Computed values

[HSE06] rhombohedral CoPdNi2 (space group R3m, no. 160): computed band gap = 0.00 eV
[r2SCAN] tetragonal K2WCl4Br2 (space group I4/m, no. 87), neutral Cu in an interstitial position, 36-atom supercell (remark: doubtful: two programs disagree under PBEsol): density of states within about 0.4 eV of the Fermi level = 0.239 states/eV per atom, largest spin moment on one atom = 1.591 μB
[PBEsol] Cs2TlMnCl6, (110) slab, ca. 8 Å thick, in the ordered crystal's own setting, outermost Cl sites occupied by F (remark: doubtful): largest spin moment on one atom = 3.201 μB
[r2SCAN] Ca2CdO3, (001) slab, thickness ≈ 10 Å, indexed as {110} in the underlying cubic cell: electron affinity = 1.60 eV
[AM05] trigonal Ta3NbC2N2 (space group P3m1, no. 156), neutral vacancy on the N sublattice (next to 4 Ta), 32-atom supercell: density of states within about 0.4 eV of the Fermi level = 0.501 states/eV per atom
[r2SCAN+SOC] cubic V6IrAu (space group Pm-3, no. 200): volume = 13.8 Å³ per atom
[MS0] orthorhombic Ta2Pd (space group Fmmm, no. 69), (001) surface plane, 12.8 Å thin film (remark: doubtful: it includes the strain energy of another functional's geometry): surface energy = 3.49 J/m²
[r2SCAN] pyrite-type PbO2 (space group Pa-3): volume = 12.9 Å³ per atom; vs experiment: PbO2 (P42/mnm): volume = 13.88 Å³/atom (diffraction)
[PBEsol] tetragonal Sc5Co4Ni (space group P4/mmm, no. 123), Ru replacing Co (site 1 of 2), 1/16 substitution: density of states within about 0.4 eV of the Fermi level = 0.557 states/eV per atom, spin polarisation near the Fermi level = 8.68 %, net spin moment of the cell = 3.236 μB, largest spin moment on one atom = 0.482 μB
[r2SCAN] monoclinic ordered Cd0.6Hg0.4Se (space group Cm, no. 8), P replacing Se (site 3 of 5), 1/15 substitution: substitution energy = 2.01 eV
[PBEsol] trigonal barium cuprate (space group P3121, no. 152), neutral O self-interstitial, 36-atom supercell: density of states within about 0.4 eV of the Fermi level = 0.505 states/eV per atom
[r2SCAN] stannite Cu2CdGeSe4 (space group I-42m), Rh substituting for Ge, 1 in 4: substitution energy = 1.15 eV
[r2SCAN] τ-boride Co20Al3B6: formation energy = -0.22 eV per atom
[r2SCAN] trigonal SrLaPt2P2 (space group P-3m1, no. 164), neutral vacancy on the La sublattice, 24-atom supercell, referenced to the pure elements: formation energy = 5.72 eV
[PET-OMat-S (machine-learned potential)] tetragonal Zr4CoGa (space group P4/mcc, no. 124): volume = 19.5 Å³ per atom
[SG4] Hf3PtAl3Ge2 (space group P-62m), (10-10) surface, 17.6 Å film: density of states within about 0.2 eV of the Fermi level = 0.582 states/eV per atom
[r2SCAN] Cr2TeO6, (001) slab, thickness ≈ 9 Å, Se substituted for the outermost O: density of states within about 0.2 eV of the Fermi level = 0.287 states/eV per atom, spin polarisation near the Fermi level = 78.96 %, largest spin moment on one atom = 3.222 μB
[PBEsol] monoclinic InB4Sb5 (space group Cm, no. 8), neutral vacancy on the B sublattice (site 1 of 2), 30-atom supercell, referenced to the pure elements: formation energy = -0.75 eV
[HSE06] trigonal ordered PdTe1.25S0.75 (space group P3m1, no. 156), neutral Te on the S site (site 3 of 3), 36-atom supercell: density of states within about 0.4 eV of the Fermi level = 0.363 states/eV per atom
[PBEsol] orthorhombic Pb2CdSe2Te (space group Immm, no. 71): elastic Debye temperature = 181.6 K
[PET-MAD-S 1.6 (machine-learned potential)] Hf3TiZn (space group Cmcm): formation energy = -0.06 eV per atom
[MS-PBEl] hexagonal NaBC (space group P-6m2, no. 187), Ga replacing B, 1/12 substitution: computed widest gap near the Fermi level = 0.611 eV, computed gap between filled and empty levels = 0.611 eV
[BEEF-vdW] monoclinic Cu2GeSTe2 (space group Cm, no. 8), neutral Cu on the Ge site, 30-atom supercell: density of states within about 0.4 eV of the Fermi level = 0.453 states/eV per atom
[HSE06] trigonal ZrTi2Te6 (space group P-31m, no. 162), two-dimensional structure, 1 ML (remark: doubtful): work function = 4.77 eV